Comparing methods with experiment: lattice constant c

KCrS2O8 (P-3): calculated: DFT (PBEsol) 8.053 Å; DFT (r2SCAN) 8.02 Å; hybrid DFT (HSE06) 8.249 Å | lab: 8.048 Å (298 K, neutron powder diffraction); 7.971 Å (1.4 K, neutron powder diffraction)
AgH4WNS4 (I-4): calculated: r2SCAN+D3(BJ) 5.829 Å; HSE06+D3 5.87 Å | lab: 5.839 Å (powder diffraction)
Mn3Ge (P63/mmc): calculated: DFT (PBE) 4.175 Å; DFT (PBEsol) 4.106 Å | lab: 4.32 Å (hexagonal DO19)
Lu8CoIn3 (P63mc): calculated: DFT (PBE) 6.87 Å | lab: 6.798 Å (X-ray powder diffraction)